- Ag3BiSe4 (P-43m): PET-OMAD-S (machine-learned potential) V/N 27.3 Å³ per atom
- zinc monoxide (ZnO) (F-43m), +1.5% uniaxial strain parallel to [001]: r²SCAN V/N 11.9 Å³ per atom; vs experiment: unstrained ZnO (P63mc): volume 11.90 Å³/atom (293 K, diffraction)
- MgCd2O3 (P3m1): r²SCAN V/N 14.9 Å³ per atom
- As2Ba3H3SbZn3 (R3): PBEsol V/N 20.7 Å³ per atom
- BiCsN (C2/m), (010)-plane biaxial strain: -1%: r2SCAN+SOC V/N 37.2 Å³ per atom
- rutile molybdenum(IV) oxide (P4_2/mnm): LDA+U V/N 11.4 Å³ per atom; vs experiment: volume 11.02 Å³/atom (diffraction)
- Hf2Co (I4/mcm): r2SCAN-L V/N 17.8 Å³ per atom
- AuP3Si2 (Imm2): PET-OMat-S+D3(BJ) (machine-learned potential) V/N 18.8 Å³ per atom
- AsGa3In3P3Sb2 (Cm): PET-MAD-S 1.6 (machine-learned potential) V/N 26.0 Å³ per atom
- AgGaO8Se2 (C2/m): PBEsol V/N 13.5 Å³ per atom
- Cu2CdSnSSe3 (Cm): HISS V/N 23.6 Å³ per atom
- Al4GaP4Sb (R3m): PET-OMat-S (machine-learned potential) V/N 22.5 Å³ per atom
- SnS2 (Pna21): BLYP V/N 33.9 Å³ per atom
- MgZnSn2As4 (I-4), +2% biaxial strain in the (100) plane: r2SCAN+D3(BJ)-ATM V/N 26.6 Å³ per atom
- Zn6TiO8 (Fm-3m): LDA+U V/N 10.0 Å³ per atom
- Cu2P2PbSr (P-3m1): r²SCAN V/N 20.3 Å³ per atom